Simulation summary

We ran DD-RSH-CAM on ZnGa2GeN4 (space group Pmn21) and found that its theoretical band gap energy E_g from DD-RSH-CAM is 3.75 eV. When ZnGa2GeN4 (alloy, P63mc) is measured, the band gap is 3.02 eV.

When MgBe2Se3 (space group No. 36) is calculated with DD-RSH-CAM, the theoretical band gap energy E_g from DD-RSH-CAM is 4.96 eV.

When MgHgTe2 (space group I-42d) is calculated with DD-RSH-CAM, the theoretical band gap energy E_g from DD-RSH-CAM is 2.02 eV.

When InAlN2 (space group No. 26) is calculated with DD-RSH-CAM, the theoretical band gap energy E_g from DD-RSH-CAM is 2.95 eV. Measurements on Al0.5In0.5N (alloy, wurtzite, P63mc) find an optical gap of 2.56 eV (film, sputtered on sapphire, degenerate n-type 10^20-10^21 cm-3, Burstein-Moss shifted).

We ran DD-RSH-CAM on Na3InF6 (space group P21/c) and found that its theoretical band gap energy E_g from DD-RSH-CAM is 12.21 eV.

We ran DD-RSH-CAM on GeSiSe3 (space group No. 14) and found that its theoretical band gap energy E_g from DD-RSH-CAM is 2.32 eV.

We ran DD-RSH-CAM on CaAg2Se2 (space group P-3m1) and found that its theoretical band gap energy E_g from DD-RSH-CAM is 1.86 eV.

We ran DD-RSH-CAM on KInTe2 (space group No. 140) and found that its theoretical band gap energy E_g from DD-RSH-CAM is 2.02 eV.

When BaS3 (space group No. 113) is calculated with DD-RSH-CAM, the theoretical band gap energy E_g from DD-RSH-CAM is 2.98 eV. Measurements on BaS3 (P-421m) find a band gap of 2.51 eV (nanostructure, diffuse reflectance).

We ran DD-RSH-CAM on MgC2S2O6F6 (space group No. 148) and found that its theoretical band gap energy E_g from DD-RSH-CAM is 12.73 eV.

When K2Si4O9 (space group No. 2) is calculated with DD-RSH-CAM, the theoretical band gap energy E_g from DD-RSH-CAM is 9.47 eV.

When MgAl2GeN4 (space group No. 31) is calculated with DD-RSH-CAM, the theoretical band gap energy E_g from DD-RSH-CAM is 5.67 eV.

We ran DD-RSH-CAM on orthorhombic MgSiN2 and found that its theoretical band gap energy E_g from DD-RSH-CAM is 6.47 eV. Experimentally, MgSiN2 (Pna21) has a band gap of 5.6 eV (wurtzite-type superstructure, orthorhombic, powder, X-ray absorption and emission spectroscopy).

We ran DD-RSH-CAM on MgAl2SiN4 (space group Pmn21) and found that its theoretical band gap energy E_g from DD-RSH-CAM is 6.60 eV.

When stannite CuZn2InS4 (space group I-42m) is calculated with DD-RSH-CAM, the theoretical band gap energy E_g from DD-RSH-CAM is 2.74 eV.

We ran DD-RSH-CAM on α-Mg2SiO4 and found that its theoretical band gap energy E_g from DD-RSH-CAM is 9.11 eV. Measurements on it find a band gap of 7.8 eV (forsterite).